Simulation summary

At the GGA-PBEsol level, ordered MgSe₀.₂₅Te₀.₇₅ in R3m, No. 160 shows a calculated minimum direct band gap of 1.878 eV.

According to r2SCAN+D3(BJ), InSb3Te6 in Cm has a calculated minimum direct band gap of 0.701 eV.

According to GGA-PBE, ordered W₀.₅Mo₀.₅O₃ in P42₁2, No. 90 has a calculated minimum direct band gap of 0.399 eV.

According to LDA, w-boron nitride in P6₃mc, No. 186 (uniaxially strained by -2.4% along [112̄0]) has a calculated minimum direct band gap of 7.990 eV. In experiments on BN (hexagonal (layered), P63/mmc), the smallest direct gap is 6.42 eV (film, 300 K, photocurrent excitation spectroscopy).

At the HSE06@PBE level, ordered Cs₀.₅Rb₀.₅CaCl₃ in P4/mmm, No. 123 shows a calculated minimum direct band gap of 6.829 eV.

At the TPSS level, cubic perovskite cesium calcium fluoride ((001)-plane biaxial strain: +3%) shows a calculated minimum direct band gap of 7.129 eV.

According to HSE06, the titanium tin oxide Ti₂SnO₆ in C222, No. 21 (lattice parameters set to Ti₂GeO₆ values) has a calculated minimum direct band gap of 5.379 eV.

According to PBEsol0, C1 O8 Si2 Sn1 in C2, No. 5 ((001)-plane biaxial strain: -2.25%) has a calculated minimum direct band gap of 5.414 eV.